Simulation summary

## Pt3Ni3GeSi2 in I-4m2, at 4 GPa
PBEsol results
cell volume per atom: 14 Å3/atom

## Na₂TcF₆ in P3̄m1
r2SCAN results
cell volume per atom: 12 Å3/atom

## KHF₂ in R3̄m
SevenNet-0 (machine-learned potential) results
cell volume per atom: 18 Å3/atom
measured: KHF2 (I4/mcm): volume = 13.68 Å³/atom (diffraction)

## Cr₂CdC in R3m
r²SCAN+rVV10 results
cell volume per atom: 13 Å3/atom

## Mg₂Cd₅STe₆ in Cm, -1% uniaxial strain along [010]
r2SCAN results
cell volume per atom: 33 Å3/atom

## Hf4ZrAg5 in P4/mmm
PBEsol results
cell volume per atom: 19 Å3/atom

## TaTiNbW₄Cr in R3̄m, R-3m order with 100% unlike pairs
r²SCAN+rVV10 results
cell volume per atom: 16 Å3/atom

## LiRhCo₂C in P4/mmm
SevenNet-0 (machine-learned potential) results
cell volume per atom: 11 Å3/atom